Computed values

Fr2NiF5 (P4/mmm), on the lattice of Fr2PdF5; PBEsol; net spin moment 0.01 μ_B/atom
SiS₂ (Pa-3, no. 205); rev-vdW-DF2; formation enthalpy -0.32 eV atom⁻¹ [experiment: SiS2 (Ibam): formation enthalpy -250 kJ/mol (298 K, thermochemical tables)]
Hf₆MnAsP (P-6, no. 174), ferromagnetic configuration; optPBE-vdW (remark: doubtful); maximum local spin moment 0.683 Bohr magnetons
BaLuCuS₂Se (Cmcm, no. 63), at the lattice parameters of BaLaCuS₂Se; r2SCAN (remark: doubtful); harmonic average of the effective mass of holes over crystal directions 0.756 m0
NiCuAl₂ intermetallic (P4/mmm, no. 123), ε_biax = -1% in the (001) plane; LDA; volume 11.8 Å³/atom
Ta₂IrCo₃Ni₂ intermetallic (Cmmm, no. 65); r2SCAN; polycrystalline longitudinal sound velocity 5.618 km s⁻¹; transverse sound velocity vt of the polycrystalline aggregate 3.150 km s⁻¹; elastic-constant Debye temperature TD 450.2 K
NaBiS₂ (sodium bismuth sulfide) (R3m, no. 160), R3m site ordering, fraction of unlike pairs = 55%; r2SCAN; calculated energy gap 1.92 eV [experiment: NaBiS2 (alloy, Fm-3m): band gap 1.4 eV (nanostructure, optical absorption)]
W₂Ru₂Cu₃Ni intermetallic (Fmmm, no. 69); MACE-MPA-0 (machine-learned potential); volume 13.3 Å³/atom
AgSc₄AlSe₈ (silver scandium aluminum selenide) (P-42m, no. 111), ε_[100] = -1.2%, uniaxial; OFR2; harmonic average of the effective mass of holes over crystal directions 1.252 m0
ZrPdSi (zirconium palladium silicide) (P6₃mc, no. 186); MS0; volume 16.9 Å³/atom
MnFePt₂Ni₄ intermetallic (Pmm2, no. 25), ε_biax = -1.6% in the (001) plane; CHGNet 0.3.0 (machine-learned potential); volume 12.3 Å³/atom
cubic ScB₁₂, pressurized to 3 GPa; WC; volume 7.6 Å³/atom [experiment: ScB12 (Fm-3m) at ambient pressure: volume 7.80 Å³/atom (diffraction)]
FeNi₃ intermetallic (P4/mmm, no. 123); PBEsol (remark: not the ground state); D_calc 9.105 g/cm³; average nearest-neighbor distance 2.462 angstrom; unit-cell edge length a 3.488 angstrom; cell length c 6.954 angstrom; average distance from the Ni site to its 12 nearest neighbors 2.464 angstrom
TiCoIrPt intermetallic (P4₂22, no. 93); PBEsol; net spin moment 0.38 μ_B/atom
Sn₂Si₄C₃Ge₃ (Pmm2, no. 25), ε_biax = -2% in the (010) plane; r2SCAN; volume 16.8 Å³/atom
TaCo₂ intermetallic (Fd-3m, no. 227), ε_biax = -1.5% in the (001) plane; EAM (force field); volume 12.9 Å³/atom [experiment: unstrained TaCo2 (Fd-3m): volume 12.59 Å³/atom (diffraction)]
Ru2CuAl6 (C2/m), -1.2% uniaxial strain along [100]; AM05; density of states within about 0.2 eV of the Fermi energy 0.207 states/eV per atom
C₁₀H₁₄N₄O₃ (P-1, no. 2), pressurized to 2 GPa; LDA (remark: doubtful); harmonic average of the effective mass of holes over crystal directions 5.718 m0
WO₃ (tungsten oxide) (P-42₁m, no. 113), sheared by +1.5% between the [110] and [001] axes; mBJ; electron band mass 0.47 m0 [experiment: unstrained WO3 (P21/c): electron mass 0.9 m_e (298 K, approximate value)]
Au₄Cu₄Ge (gold copper germanide) (I4/mmm, no. 139); MACE-MPA-0 (machine-learned potential); volume 15.5 Å³/atom
Sr₄CuAg₃Zn₂ intermetallic (Cm, no. 8); HSE06; density of states within about 0.2 eV of the Fermi energy 0.455 states/eV per atom
SiO2 (Ia-3d), +0.75% biaxial strain in the (111) plane; PBEsol; static εr 3.6 [experiment: unstrained SiO2 (amorphous): static permittivity 3.9 (298 K)]
Sn4SeS3 (Cm), Cm order with 40% unlike pairs; r2SCAN+rVV10; unit-cell edge length a 8.605 angstrom; cell parameter along the b axis 8.108 angstrom; cell length c 6.202 angstrom; D_calc 5.409 g/cm³; average nearest-neighbor distance 2.649 angstrom
NbSeSH (R3m, no. 160); rVV10; harmonic average of the effective mass of holes over crystal directions 1.053 m0
Co₄Ni₃Pd intermetallic (P-6m2, no. 187); PBEsol; formation enthalpy 0.04 eV atom⁻¹
SrAuP (strontium gold phosphide) (I-4m2, no. 119); PET-OMat-S (machine-learned potential) (remark: without LO-TO splitting); highest optical phonon frequency at Γ 313 cm-1
InSc₂Ni intermetallic (P4/mmm, no. 123); MACE-MPA-0 (machine-learned potential); wavenumber of the lowest-lying optical phonon at the Brillouin zone centre (negative if imaginary) 94.87 cm-1
BeCdGeO₄ (I-4, no. 82); PBEsol; harmonic average of the effective mass of holes over crystal directions 2.064 m0; G_Hill 45.39 GPa; VRH-averaged elastic modulus E 118.6 GPa; C11 185.9 GPa; C12 95.44 GPa
BaSr2Mg3O6 (C2); PBEsol; harmonic average of the effective mass of holes over crystal directions 2.845 m0
Cs₂BaCdAs₂ (cesium barium cadmium arsenide) (I4mm, no. 107); r2SCAN; electron band mass 0.19 m0
ordered MoS₀.₅Se₁.₅ (P3m1, no. 156); GFN1-xTB (tight binding) (remark: doubtful: it relaxed to a cell whose proportions differ from the given one's by over 8%); calculated lowest direct band-gap energy E_dir 0.922 eV
Ti₄Al intermetallic (I4/mmm, no. 139); PET-OMat-S (machine-learned potential); volume 16.9 Å³/atom